Task: estimate the r2SCAN+D3(BJ) result for a substitutional In impurity at the Sn site (In_Sn) (site 1 of 4) in ordered SnS0.5Se1.5 (space group P3m1) (substituted fraction x = 1/12).
Answer: unit-cell parameter a 3.782 Å, lattice constant c 24.48 Å, average nearest-neighbor distance at the 6-coordinate dopant site 2.700 Å and relative change in volume per atom -0.672 %

Measurements on bulk YInO3 (P63cm) find a band gap of 3.8 eV (powder, diffuse reflectance edge).
Task: estimate the PBEsol result for the (100) surface plane of yttrium indium oxide YInO3 (space group Pnma) (slab thickness = 11.6 Å).
Answer: computed band gap 1.98 eV